Calculated properties

r²SCAN+rVV10 predicts that As₂Ti₅ [P4/mmm, #123] has a formation energy per atom of -0.56 eV per atom.
r²SCAN+U+rVV10, by a search for non-collinear orders gives FeHO₂ [Cm, #8] a net magnetic moment (non-collinear calculation) of 0.00 μB per formula unit.
r2SCAN meta-GGA predicts that Mg₂N₃Nb [P4₂/mmc, #131] (remark: the magnetic order is undecided) has a magnetic moment per atom of 0.09 μB/atom.
r2SCAN meta-GGA gives O₅W₂Zn [R3m, #160] (remark: the magnetic order is undecided) a maximum local magnetic moment of 0.82 μ_B, a net magnetization of 0.03 T, an abs((N_↑ − N_↓)/(N_↑ + N_↓)) at E_F of 53 % and a lowest energy among non-FM spin configurations, referenced to FM of -3 meV per magnetic atom.
r²SCAN+rVV10 gives Hf₂Si₃ [Pmmn, #59] (no spin) a D_calc of 8.95 g/cm3, a crystal binding energy relative to isolated atoms of 6.27 eV per atom and a Fermi-level density of states of 0.307 per eV per atom.
r²SCAN+rVV10 gives SiSe3 [Pc] a volume per atom of 28.0 A^3/atom.
r2SCAN meta-GGA gives Pd₃S₈ [R3̄, #148] a shear modulus of 21 GPa and an elastic modulus (E) of 58 GPa.
r2SCAN meta-GGA predicts that Mg2BeSiBPN6 [P1] has a D_calc of 3.28 g/cm3 and a crystal binding energy relative to isolated atoms of 5.35 eV per atom.
r2SCAN meta-GGA gives AgNbO₄Sr [Cmcm, #63] a volume per atom of 16.4 A^3/atom.
r2SCAN meta-GGA predicts that NNaO₃ [P4₃32, #212] has a volume per atom of 24.5 A^3/atom. As measured, NNaO3 (R-3c) has a volume of 12.48 Å³/atom (293 K, diffraction).
r2SCAN meta-GGA predicts that Ga₃O₆Zr [R3̄m, #166] has a formation energy per atom of -2.26 eV per atom.
r2SCAN meta-GGA gives N₈Ti₅V [F4̄3m, #216] a magnetic moment per atom of 0.00 μB/atom.